Simulation summary

DFT-r2SCAN predicts that LuRu2Al (space group #225) has a crystal density of 10.71 g/cm³, a cohesive energy Ec of 5.60 eV per atom and a density of states at the Fermi level of 0.97 per eV per atom.
DFT-r2SCAN predicts that Li2ZnO2 (space group #166) has a magnetization M of 0.00 μB/atom.
r2SCAN+U gives NiFe3F8 (space group #164) an atomic volume of 11.8 A^3/atom.
an optimally tuned hybrid with spin-orbit coupling gives BaBiO2I (space group Cmcm) a theoretical band gap of 4.91 eV.
DFT-r2SCAN predicts that Lu3Pt5Be2Al4 (space group #71) has a magnetization M of 0.00 μB/atom.
r2SCAN+rVV10 predicts that NaSrTiRuO6 (space group #12) has a maximum local magnetic moment of 1.42 μB, a saturation magnetization of 0.00 T and an energetic preference for ferromagnetism over the lowest-lying alternative ordering of -127 meV per magnetic atom.
Experiment gives Li4GeO4 (Cmcm) a volume of 9.60 Å³/atom (diffraction). DFT-PBE gives Li4GeO4 (lithium orthogermanate) (space group #63) an atomic volume of 9.9 A^3/atom.
In the lab, KSH (R-3m) shows a formation enthalpy of -63.2 kcal/mol (298 K). r2SCANh predicts that KSH (potassium bisulfide) (space group #11) has an E_f of -0.92 eV per atom.